DFT results

[HSE12s] (100) Ba6 Ca1 Mg1 surface (I4/mmm, #139), 12.7 Å film: calculated band gap = 0.00 eV
[mTASK] Bi3 P1 S3 (P2_1/m, #11): calculated band gap = 0.84 eV
[HSE06] β-TeO3, hafnium-for-tellurium substitution, 1 in 8: calculated widest gap near the Fermi level = 2.377 eV, calculated gap between filled and empty levels = 0.000 eV, net spin moment of the cell = 2 μB, largest spin moment on one atom = 0.172 μB; vs measured: undoped TeO3 (VF3-type rhombohedral (phase I, beta-TeO3), R-3c): band gap = 3.25 eV (powder)
[r2SCAN] Al1 Cu1 Te2 (I-42d, #122), nickel-for-copper substitution, 1 in 8 (remark: doubtful: the run may have ended in a false, metastable or unconverged electronic or spin state): largest spin moment on one atom = 0.722 μB
[LDA] (001) F6 K1 Sb1 surface (Fm-3m, #225), 13.6 Å film: ionization energy = 9.85 eV
[optB88-vdW] Ba6Sr2Pd (Fm-3m) (remark: doubtful: it includes the strain energy of another functional's geometry): formation energy = -0.17 eV/atom
[r2SCAN] V2Ru (P-3m1), (0001) surface, 13.3 Å film: density of states within about 0.2 eV of the Fermi level = 0.848 states/eV per atom
[LDA] (11-20) Al1 Cr1 F6 surface (R-3, #148), 12.4 Å film: electron affinity = 7.10 eV
[r2SCAN] (110) Ag4 Pd1 Sn1 surface (C2/m, #12), 7.6 Å film: surface energy = 0.92 J/m2
[PET-MAD-S 1.6 (machine-learned potential)] Cu2 Ge1 Te4 Zn1 (I-4, #82), chlorine-for-tellurium substitution, 1 in 16: substitution energy = -0.34 eV
[PBEsol] (001) Au1 Mg1 Sr1 surface (Pnma, #62), 17.8 Å film: surface energy = 0.73 J/m2
[r2SCAN] Ag: density of states within about 0.4 eV of the Fermi level = 0.257 states/eV per atom
[r2SCAN] C40 CrSi2 (P6222), Co substituting for Si, 1 in 18: substitution energy = 1.00 eV
[r2SCAN] Nb2 Pt1 Zr1 (Ama2, #40) (remark: doubtful): energy of mixing from Nb3Pt and Zr3Pt in the Pm-3n structure = -12.94 meV/atom
[r2SCAN] Ca2 Ga7 Ge1 (P-4m2, #115), neutral native gallium interstitial, 30-atom cell: largest shift of a host atom = 0.800 Å
[MACE-MPA-0 (machine-learned potential)] Co1 Nb1 Si1 (P-62m, #189): elastic constant C44 = 171.5 GPa, highest zone-centre vibration of the computed cell = 412.0 cm⁻¹, Poisson's ratio (Hill average) = 0.291, longitudinal speed of sound in a polycrystal = 6.992 km/s, transverse speed of sound in a polycrystal = 3.795 km/s, elastic Debye temperature = 530.3 K